Calculated properties

rVV10 predicts that SSeTi in P3m1 (lattice fixed to that of HfSSe) has a calculated E$_{g}$^dir of 0.287 eV.
PET-OMAD-S+D3(BJ) (machine-learned potential) predicts that CuPt-ordered GaInSb$_{2}$ (at 2 GPa) has a V/N of 29.3 A^3/atom.
WC predicts that scheelite-type O$_{4}$SiZr ((100) plane strained biaxially by +1%) has a calculated E$_{g}$^dir of 4.256 eV.
rigid-ion Morse (force field) predicts that CoO$_{4}$SiZn in Imma has a V/N of 9.9 A^3/atom.
SevenNet-0 (machine-learned potential) gives NbO$_{4}$Y in Imm2 a V/N of 22.8 A^3/atom. Measurements on NbO4Y (C2/c) find a volume of 12.36 Å³/atom (diffraction).
MACE-MPA-0 (machine-learned potential) predicts that I$_{6}$KPtRb in F-43m (+1.5% uniaxial deformation along [111], cell otherwise fixed) has an E(ε) − E(0) of 0.462 meV atom⁻¹ and a σ (uniaxial, tension positive) of 0.236 GPa.
PBEsol gives LuO$_{7}$ScSi$_{2}$ in C2 ((010) plane strained biaxially by +1.6%) (remark: doubtful: the differences between the cells may be largely numerical noise or rounding) a m$_{e}$* of 2.18 m_0.
GLLB-SC predicts that TaVSe5 in Pm (+2% biaxial strain in the (001) plane, other dimensions held) has a m$_{e}$* of 1.91 m_0.
PBE gives CdHg$_{2}$Te$_{3}$ in C2 (-1.5% [100] uniaxial strain) a calculated band-gap energy of 0.82 eV.
r2SCAN gives siderite (FeCO3) in R-3c a density of states N(E) averaged over approximately E$_{F}$ ± 0.2 eV of 0.808 states/eV per atom, a spin polarization P close to the Fermi level of -100 % and a highest spin moment of any atom of 3.466 Bohr magnetons. In experiments on FeCO3 (R-3c), the ordered moment is 5 μB (calcite type, for Fe, neutron diffraction).
r2SCAN predicts that an atomically thin sheet of BiGeSbSe$_{4}$ has a ΔH$_{f}$ of -0.26 eV atom⁻¹.
PBE gives AsCd in Fm-3m a ΔH$_{f}$ of 0.12 eV atom⁻¹.
PBEsol gives an atomically thin sheet of BiCdClO$_{2}$ an E$_{vac}$ − E$_{VBM}$ of 6.84 eV.
SevenNet-l3i5 (machine-learned potential) predicts that marcasite-type FeSe$_{2}$ ((010) plane strained biaxially by +2%) (remark: without LO-TO splitting) has a maximum zone-center phonon frequency (no LO-TO splitting) of 302 cm^-1.
TPSS gives CGeSi$_{4}$Sn$_{2}$ in Cm a V/N of 21.2 A^3/atom.
PW91 predicts that Mg$_{2}$SSe$_{5}$Zn$_{4}$ in P3m1 has a hole effective mass (harmonic mean over directions) of 0.393 m_0.
PBEsol predicts that PbSSeSn in Amm2 has a V/N of 25.4 A^3/atom.
PBE+U predicts that Ba$_{2}$BiGdO$_{6}$ in Fm-3m has a lattice parameter along the a axis of 8.765 Å.
r2SCAN+rVV10 gives As$_{2}$O$_{6}$Pb in P-31m a stiffness matrix element C33 of 160.6 GPa, a stiffness matrix element C44 of 50.13 GPa, a Voigt-Reuss-Hill Poisson ratio ν$_{VRH}$ of 0.297, a longitudinal acoustic velocity (polycrystalline average) of 5.765 km s⁻¹, a transverse sound velocity v$_{t}$ of the polycrystalline aggregate of 3.099 km s⁻¹ and a Θ$_{D}$ (elastic) of 442.7 K.
CHGNet 0.3.0+D3(BJ) (machine-learned potential) gives Al4SbAs3 in P-43m (+3% uniaxial strain along [001]) an E(ε) − E(0) of 0.401 meV atom⁻¹ and a σ (uniaxial, tension positive) of 0.233 GPa.
RPBE gives MnP-type CrP in Pnma a V/N of 12.4 A^3/atom. When CrP (Pnma) is measured, the volume is 12.47 Å³/atom (diffraction).
GFN1-xTB (tight binding) gives WZrS4 in P-6m2 (remark: doubtful: it relaxed to a cell whose proportions differ from the given one's by over 8%) a min. optical phonon freq. at Γ (imag. as negative) of 24.07 cm^-1.
r2SCAN gives HgMgTe$_{4}$Zn$_{2}$ in P-4m2 a m$_{e}$* of 0.11 m_0.
optB86b-vdW gives FeNi$_{2}$Pt in C2/m a net magnetization of 1.10 Bohr magnetons per atom.
PET-OMat-S (machine-learned potential) predicts that AgBrClHg in P3m1 has a ΔH$_{f}$ of -0.36 eV atom⁻¹.
LDA gives ScGaAlInO6 in R3 (-1.5% uniaxial strain along [0001]) an average transverse strain of 0.379 %.
LDA gives CuNbO$_{3}$ in R-3c (-3.6% [1-100] uniaxial strain) an E(ε) − E(0) of 4.180 meV atom⁻¹ and a σ (uniaxial, tension positive) of -3.916 GPa.
PBEsol gives AuSe$_{2}$Y in P3m1 a ΔH$_{f}$ of -1.00 eV atom⁻¹.
MACE-MPA-0 (machine-learned potential) gives AsIn$_{3}$Sb$_{2}$ in Imm2 (-0.75% [100] uniaxial strain) a V/N of 33.8 A^3/atom.
r2SCAN+D3(BJ)-ATM gives rock-salt MgS in Fm-3m (at 10 GPa) a calculated band-gap energy of 3.69 eV.
SevenNet-0 (machine-learned potential) predicts that NbW in R-3m (remark: doubtful: it relaxed to a cell whose proportions differ from the given one's by over 8%) has a total energy with respect to the Cmmm structure of 82.40 meV atom⁻¹.
PBE gives scheelite-type INaO$_{4}$ in I4$_{1}$/a ((001) plane strained biaxially by -1.5%) a m$_{e}$* of 0.53 m_0.